With PBE, we obtain for ordered SnSe0.25Te0.75 (#123) a volume of 32 Å³/atom.

Calculations on LaSbO3 (P21/m) with HSE06 yield a calculated smallest direct gap of 3.032 eV.

Calculations on ordered Mg0.4Zn0.6O (#160) with SevenNet-0 (machine-learned potential) yield a volume of 12 Å³/atom.

With PET-OMAD-S (machine-learned potential), we obtain for rutile (TiO2) a volume of 10 Å³/atom. Experimentally, it has a volume of 10.39 Å³/atom (300 K, diffraction).

With PBE+D3(BJ), we obtain for HfZrTa2S8 (P2/m) a lattice constant a of 6.009 Å, a lattice constant b of 3.447 Å, a lattice constant c of 11.50 Å, a density of 6.193 g/cm³, a mean distance to the nearest neighbour of 2.482 Å and a β of the conventional cell of 90.13 °.

With r2SCAN+D3(BJ), we obtain for YInO3 (#155) a lowest optical phonon at the zone centre (negative if imaginary) of 139.6 cm⁻¹.

Calculations on Pb3SnO (#221) with PBEsol yield a formation energy of -0.3 eV/atom.

Calculations on orthorhombic GeS (#62) (biaxial ε_∥ = +1.2%, (100) plane) with rev-vdW-DF2 yield a volume of 21 Å³/atom. In experiments on unstrained GeS (Pnma), the volume is 20.48 Å³/atom (diffraction).